Calculations on orthorhombic Ag3 Cu1 O32 Ta12 [P222] with DD-r2SCANH with spin-orbit coupling yield a theoretical bandgap of 2.87 eV. Calculations on matlockite-type SrClF with HSE06 hybrid DFT yield a theoretical bandgap of 7.36 eV. Calculations on scheelite SrWO4 [I41/a] with r2SCAN meta-GGA yield a theoretical bandgap of 4.97 eV. Calculations on monoclinic Cu8 O24 Pd1 Sr15 [C2] with HSE06 hybrid DFT yield a theoretical bandgap of 2.18 eV. Calculations on tetragonal ordered CdTe0.5Se0.5 [I-42d] with HSE06 hybrid DFT yield a theoretical bandgap of 1.46 eV. With HSEsol, we obtain for monoclinic Ba16 Se32 Si1 Ti7 [Cm] a theoretical bandgap of 2.71 eV. Calculations on triclinic La17 O36 Sc6 Y1 [P1] with HSE06 hybrid DFT yield a theoretical bandgap of 5.63 eV. With an optimally tuned hybrid with spin-orbit coupling, we obtain for tetragonal Be1 Cd1 P4 Si2 [I-4] a theoretical bandgap of 2.10 eV. Calculations on monoclinic As1 Ge2 Hg2 P3 [C2] with HSE06 hybrid DFT yield a theoretical bandgap of 0.50 eV. Calculations on triclinic Be6 Cd23 Ge1 Se30 [P1] with HSEsol yield a theoretical bandgap of 1.20 eV. Calculations on tetragonal Al8 In23 Lu1 P32 [P-42m] with r2SCANh yield a theoretical bandgap of 2.27 eV. With r2SCAN+rVV10, we obtain for tetragonal CaTiO3 [I4/mcm] a theoretical bandgap of 2.76 eV. As measured, CaTiO3 (Pnma) has a band gap of 3.6 eV (approximate). Calculations on triclinic As7 In24 Pd1 Se48 [P1] with HSE06 hybrid DFT yield a theoretical bandgap of 1.04 eV. Calculations on ZrSn2F8 [C2/m] with HSE06 hybrid DFT yield a theoretical bandgap of 4.88 eV. Calculations on CaCd4S5 [P3m1] with HSE06 hybrid DFT yield a theoretical bandgap of 2.30 eV. With GW (G0W0 from r2SCAN), we obtain for cubic Ga5 Lu3 O12 [Ia-3d] (start: r²SCAN) a theoretical bandgap of 5.89 eV. In experiments on it, the optical gap is 5.53 eV (295 K, absorption onset).